Calculated properties

We ran PBEsol on orthorhombic Ni2CoMn (space group Pmmm) (under uniaxial strain of -1.6% in the [100] direction) and found that its maximum first-shell Ni–neighbour separation r_max is 2.519 Å and its average transverse strain is 0.378 %. When Ba2BiSbO6 (space group Fm-3m) (+2.4% biaxial strain in the (001) plane, other dimensions held) is calculated with revPBE, the calculated Eg is 1.74 eV. When KLuHf2O6 (space group Amm2) (at 15 GPa) is calculated with PBEsol, the direction-averaged hole mass mh (harmonic mean) is 1.527 m_e. When a 2D form of BiSb3Se3Te3 is calculated with HSE06@PBE (remark: doubtful), the IP is 5.72 eV. When rhombohedral Al4Ni3Pt (space group R3) is calculated with PBEsol, the calculated density is 7.815 g/cc, the nearest-neighbor distance averaged over all atoms is 2.426 Å, the a-axis lattice constant is 6.590 Å, the c is 8.120 Å and the ⟨dNN⟩ (Al site, 13-fold coordination) is 2.680 Å. When rhombohedral NbSiCSn (space group R3m) is calculated with LDA, the calculated Eg is 0.00 eV. When ZnAl (space group Cm) (-0.5% biaxial strain in the (001) plane) is calculated with PBE, the a-axis lattice constant is 9.329 Å, the lattice parameter b is 2.819 Å, the c is 7.953 Å, the calculated density is 4.843 g/cc, the nearest-neighbor distance averaged over all atoms is 2.798 Å and the shortest Zn nearest-neighbour distance is 2.781 Å. When cubic ZrSe2 (space group Fm-3m) is calculated with PBE (remark: doubtful), the electronic density of states near the Fermi level (within about 0.2 eV) is 0.458 states/eV per atom. We ran EAM (force field) on rhombohedral CuNi2Co2 (space group R-3m) (-1.5% equibiaxial strain in (0001)) and found that its average volume per atom is 10.9 Å³ per atom. We ran PET-OMat-S (machine-learned potential) on luzonite-type Al0.25Ga0.75As (remark: without LO-TO splitting) and found that its highest optical phonon frequency at Γ is 341 cm-1. When beta-Cu2HgI4 (space group I-42m) is calculated with GFN1-xTB (tight binding), the average volume per atom is 33.5 Å³ per atom. When it is measured, the volume is 32.45 Å³/atom (diffraction). When α-ZrNBr (+0.8% equibiaxial strain in (001)) is calculated with PBE+D3(BJ), the average volume per atom is 21.6 Å³ per atom. Measurements on unstrained ZrNBr (Pmmn) find a volume of 21.37 Å³/atom (diffraction). When monoclinic MoWSSe3 (space group Cm) (under +5.4% shear between [010] and [100]) is calculated with GW (G0W0 from PBEsol) (remark: doubtful: the k-points may have missed a band edge, or a crossing of bands), the calculated lowest direct bandgap is 1.619 eV. When 4H-SiC (uniaxial [11-20] strain of +2%, laterally clamped) is calculated with GFN1-xTB (tight binding), the calculated lowest direct bandgap is 3.105 eV. When unstrained SiC (3C, F-43m) is measured, the smallest direct gap is 6.0 eV (298 K). We ran PBE on 1T-LiTiS2 (space group P-3m1) and found that its electronic density of states near the Fermi level (within about 0.4 eV) is 0.449 states/eV per atom. We ran PBEsol on orthorhombic Ti2CaSrO6 (space group Cmcm) (-2.25% equibiaxial strain in (010)) and found that its average volume per atom is 11.2 Å³ per atom. We ran PBEsol on orthorhombic ordered Mg0.75Hg0.25F2 (space group Pmmm) and found that its direction-averaged optical dielectric constant is 2.317. When monoclinic Al2CuAg (space group Cm) (under uniaxial strain of +0.8% in the [001] direction) is calculated with PBE, the average volume per atom is 15.4 Å³ per atom. We ran PBEsol on orthorhombic Al4NiRh2Mn (space group Cmmm) and found that its average volume per atom is 12.7 Å³ per atom. When tetragonal SiPb (space group I-4m2) is calculated with PBEsol+SOC, the electronic density of states near the Fermi level (within about 0.2 eV) is 0.486 states/eV per atom and the average Fermi velocity is 11.29 10⁵ m/s. When CdZnO2 (space group P-4m2) is calculated with PBE, the average volume per atom is 14.6 Å³ per atom. We ran SevenNet-0 (machine-learned potential) on CuCo2O2S2 (space group Imma) (+1% uniaxial strain along [001]) (remark: doubtful: it relaxed to a cell whose proportions differ from the given one's by over 8%) and found that its average volume per atom is 11.3 Å³ per atom. We ran MACE-MPA-0 (machine-learned potential) on tetragonal Ga2PN (space group P-4m2) (remark: without LO-TO splitting) and found that its highest optical phonon frequency at Γ is 356 cm-1. When tetragonal Fe2BaP2 (space group I4/mmm) (at p = 2.5 GPa) is calculated with PBEsol, the average volume per atom is 16.8 Å³ per atom. In experiments on Fe2BaP2 (I4/mmm) at ambient pressure, the volume is 18.35 Å³/atom (diffraction). We ran PBE on B2 ZnTi (space group Pm-3m) (+1.6% equibiaxial strain in (001)) and found that its strain-induced change in total energy is 2.280 meV/atom and its mean in-plane stress σ∥ (positive = tensile) is 1.626 GPa. We ran PBE+D3(BJ) on orthorhombic SnTa3S8 (space group Imm2) and found that its average volume per atom is 19.6 Å³ per atom. We ran LDA on orthorhombic PtIrGe2 (space group Pmc21) and found that its electronic density of states near the Fermi level (within about 0.2 eV) is 0.170 states/eV per atom. We ran PBE+D3(BJ) on monoclinic SnSSe (space group P21/m) and found that its average volume per atom is 24.0 Å³ per atom. When monoclinic BiBaO3 (space group C2/m) (ε_biax = +3% in the (100) plane, all other strains zero) is calculated with r2SCAN+D4, the strain-induced change in total energy is 25.07 meV/atom and the mean in-plane stress σ∥ (positive = tensile) is 7.814 GPa. We ran PBEsol on trigonal Mo2NbHfC2 (space group P3m1) and found that its electronic density of states near the Fermi level (within about 0.2 eV) is 0.446 states/eV per atom, its intraband plasma frequency ωp (isotropic average) is 3.230 eV, its ħω_p,ab is 3.443 eV, its Drude plasma frequency for light polarized along c is 2.756 eV, its orientationally averaged ρλ figure of merit is 19.75 10⁻¹⁶ Ω m² and its (ρλ)_ab is 16.96 10⁻¹⁶ Ω m². We ran PBEsol on cuprite (Cu2O) (under uniaxial strain of +1.5% in the [111] direction) and found that its average volume per atom is 12.8 Å³ per atom. As measured, unstrained Cu2O (Pn-3m) has a volume of 12.96 Å³/atom (diffraction). We ran PET-OMat-S (machine-learned potential) on tetragonal MgHgSeTe (space group P4/mmm) and found that its ΔHf is -0.47 eV per atom.